Simulation summary

PBEsol run on Be4SO3 (P-43m) finished: Voigt–Reuss–Hill shear modulus = 113.9 GPa, modulus of elasticity (Hill average) = 278.6 GPa, maximum zone-centre phonon frequency ω_max of the modelled cell = 945.5 cm-1, mixing energy relative to BeS and BeO in the F-43m structure = 271.3 meV per atom, isotropic Poisson ratio (VRH) = 0.223, longitudinal wave speed c_L in a polycrystal = 10.64 km/s
r2SCAN run on ZrAl2Mn3 (P4/mmm, No. 123) finished: ΔH_f = -0.2 eV per atom
r2SCAN+SOC run on TaZnRhAl (F-43m) finished: cell volume per atom = 15 Å^3/atom
LDA run on PbCd3S2Te2 (P3m1, No. 156) finished: cell volume per atom = 30 Å^3/atom
AM05 run on wurtzite MgS finished: cell volume per atom = 23 Å^3/atom; vs experiment: MgS (Fm-3m): volume = 17.61 Å³/atom (diffraction)
HSE06 run on TaWTi (Amm2, No. 38) finished: cell volume per atom = 17 Å^3/atom
PET-OMat-S (machine-learned potential) run on MgCd2HgTe4 (Pm, No. 6) finished: Voigt–Reuss–Hill shear modulus = 12.41 GPa, modulus of elasticity (Hill average) = 33.25 GPa, isotropic Poisson ratio (VRH) = 0.339, longitudinal wave speed c_L in a polycrystal = 3.037 km/s, polycrystalline shear wave velocity = 1.498 km/s, θ_D from the mean sound velocity = 151.6 K
PET-OMAD-S (machine-learned potential) run on Al2InP3 (P6322, No. 182) finished: cell volume per atom = 18 Å^3/atom
r2SCAN run on Y2Ru2Zn (Immm, No. 71) finished: cell volume per atom = 20 Å^3/atom
PBEsol run on TiTaMoRu3 (P3m1, No. 156) finished: cell volume per atom = 15 Å^3/atom
PBEsol run on γ-TiCu (P4/nmm, No. 129), +3% biaxial (110) strain at constant perpendicular cell length finished: lowest q = 0 optical phonon frequency ν_opt (minus sign if imaginary) = 155.2 cm-1
r2SCAN run on MgTiRhTl (F-43m, No. 216) (remark: without LO-TO splitting) finished: maximum zone-center phonon frequency (no LO-TO splitting) = 297 cm-1
HSE06 run on MnNiIrPt (Pmmm, No. 47) finished: magnetic moment per atom = 1.5 μB/atom
PBEsol run on Ti2N (R-3m, No. 166) finished: in-plane ρλ product = 10.09 10⁻¹⁶ Ω m², ρλ along the c-axis = 7.422 10⁻¹⁶ Ω m²
HSE06 run on roquesite (CuInS2) finished: lowest q = 0 optical phonon frequency ν_opt (minus sign if imaginary) = 71.26 cm-1
r2SCAN run on B2PSb (R3m, No. 160), [0001] axis strained by +1.5%, remaining dimensions unchanged finished: strain energy = 3.257 meV per atom, axial stress under uniaxial loading (tensile positive) = 4.721 GPa
PBEsol run on ScInTe3 (P21/m, No. 11) finished: hole effective mass m_h* harmonically averaged over directions = 0.271 m_0, Voigt–Reuss–Hill shear modulus = 12.42 GPa, modulus of elasticity (Hill average) = 32.24 GPa, isotropic Poisson ratio (VRH) = 0.298, longitudinal wave speed c_L in a polycrystal = 2.792 km/s
r2SCAN+D4 run on MgZnSi (F-43m, No. 216) finished: electronic density of states near the Fermi level (within about 0.4 eV) = 0.079 states/eV per atom
LMBJ run on SrCaSbI (R3m, No. 160) finished: hole effective mass m_h* harmonically averaged over directions = 0.694 m_0
r2SCAN+SOC run on PtCd2 (Fm-3m) (remark: doubtful) finished: electronic density of states near the Fermi level (within about 0.4 eV) = 0.342 states/eV per atom
r2SCAN+SOC run on Ti2TaV3C4 (C2) finished: calculated VBM–CBM gap = 0.0 eV
r2SCAN run on BaSrLaRuO6 (R3, No. 146) (remark: not the ground state; without LO-TO splitting) finished: maximum zone-center phonon frequency (no LO-TO splitting) = 729 cm-1
r2SCAN+SOC run on Y2ZnGa (Amm2) finished: ΔH_f = -0.6 eV per atom
LDA run on Mg4S3Te (R3m, No. 160) finished: hole effective mass m_h* harmonically averaged over directions = 0.413 m_0
HSE06 run on In2N (R-3m, No. 166) finished: cell volume per atom = 17 Å^3/atom
PBEsol run on Pb2Cd3SSe4 (Imm2) finished: bulk modulus B = 28 GPa
LDA run on MgZn4SSe4 (R3m, No. 160), at p = 4.5 GPa finished: cell volume per atom = 21 Å^3/atom
rVV10 run on HfSSe (P3m1), -1% biaxial strain in the (0001) plane finished: strain energy = 2.249 meV per atom, ⟨σ_∥⟩ (tension positive) = -1.512 GPa
PBEsol run on Cd2HgMgSe4 (Pmm2, No. 25) finished: lowest q = 0 optical phonon frequency ν_opt (minus sign if imaginary) = 26.04 cm-1
HSE06 run on Cu4Zr2Se3S3 (Cm), -1.5% biaxial strain in the (001) plane finished: calculated VBM–CBM gap = 1.1 eV
PBEsol run on MgLi2SiTe4 (I-42m), -1% uniaxial strain along [100] finished: cell volume per atom = 30 Å^3/atom
BEEF-vdW run on Ti2CuAl (Pmmm, No. 47) (remark: without LO-TO splitting) finished: maximum zone-center phonon frequency (no LO-TO splitting) = 336 cm-1